We ran PBEsol on WTiCP (space group P-6m2, #187) (+0.5% uniaxial strain along [0001]) and found that its volume is 12.3 Å³/atom.
When an isolated sheet of WSSe (on the lattice of PtSSe) is calculated with HSE03 (remark: doubtful: this k-mesh is coarse for a metal), the work function is 5.14 eV.
When tsumoite (BiTe) (+1.6% biaxial strain in the (0001) plane) is calculated with PBE+D3(BJ), the energy relative to the unstrained cell is 3.489 meV/atom and the mean in-plane stress, positive in tension is 0.999 GPa.
We ran PBE+D3(BJ) on an isolated sheet of AlBAs2 and found that its ionization energy is 5.00 eV.
We ran SevenNet-0 (machine-learned potential) on Sn3Ge4Se4Te3 (space group R3m) and found that its lowest optical phonon at the zone centre (negative if imaginary) is 18.43 cm⁻¹.
When AuFe3C2 (space group P6/mmm, #191) is calculated with PBE, the lattice constant a is 5.214 Å and the lattice constant c is 2.623 Å.
When cubic SrZrO3 (space group Pm-3m) (at 6 GPa) is calculated with rigid-ion Morse (force field), the lowest optical phonon at the zone centre (negative if imaginary) is 104.2 cm⁻¹.
We ran SevenNet-0 (machine-learned potential) on ZnCdSSe (space group Pmm2, #25) (+0.8% biaxial strain in the (001) plane) and found that its energy relative to the unstrained cell is 0.488 meV/atom and its mean in-plane stress, positive in tension is 0.391 GPa.
We ran PET-MAD-S 1.6 (machine-learned potential) on Cd3Se3O10 (space group P2_1, #4) (-1.5% biaxial strain in the (010) plane) and found that its volume is 14.1 Å³/atom. When unstrained Cd3Se3O10 (P21) is measured, the volume is 14.24 Å³/atom (293 K, diffraction).
When Ba2Bi2Te5 (space group P-3m1) is calculated with LDA, the volume is 36.4 Å³/atom.
We ran AM05+U on kutnahorite (MnCaC2O6) and found that its net magnetic moment is 0.50 μB/atom.
We ran PBE on GaTa3 (space group Cmmm, #65) and found that its computed band gap is 0.00 eV.
We ran MEAM (force field) on Ti5Co11 (space group P4mm) (+1.6% biaxial strain in the (100) plane, other dimensions held) and found that its energy relative to the unstrained cell is 7.214 meV/atom and its mean in-plane stress, positive in tension is 5.816 GPa.
We ran SevenNet-0 (machine-learned potential) on Cd3ZnSe2Te2 (space group P3m1) (remark: without LO-TO splitting) and found that its highest zone-center phonon frequency is 193 cm-1.
When PtNi3 (space group Cmmm) is calculated with SCAN, the net magnetic moment is 0.73 μB/atom. Experimentally, Ni0.75Pt0.25 (alloy) has a saturation moment per atom of 0.44 μB.
We ran PW91 on AlRh2Ir (space group P4/mmm, #123) and found that its mean Fermi velocity is 3.718 10⁵ m/s.
When CdBaSi2 (space group Amm2, #38) is calculated with SevenNet-0 (machine-learned potential) (remark: doubtful: it relaxed to a cell whose proportions differ from the given one's by over 8%), the volume is 26.2 Å³/atom.
We ran PBEsol on Co8W2NbTi (space group P3m1, #156) (+0.75% biaxial strain in the (11-20) plane) and found that its strain normal to the (11-20) plane is -0.548 %.
We ran LDA on ZnPbS2 (space group R3m, #160) and found that its volume is 24.7 Å³/atom.
When AlIn2N2As (space group P3m1, #156) is calculated with PBE+D3, the formation energy is -0.27 eV/atom.
When an isolated sheet of PbSb2Te4 is calculated with PBEsol, the lattice constant a is 4.318 Å, the mean distance to the nearest neighbour is 3.063 Å and the height between the outermost atoms is 11.13 Å.
We ran MACE-MPA-0 (machine-learned potential) on Ti2ZrPb3O9 (space group Pm, #6) and found that its formation energy is -2.50 eV/atom.
When Hf2PtSe4Te2 (space group P3m1) is calculated with r²SCAN+D3(BJ), the density of states within about 0.2 eV of the Fermi level is 0.146 states/eV per atom.
We ran HSE03 on ZnSiO3 (space group Cm, #8) and found that its computed smallest direct gap is 2.496 eV.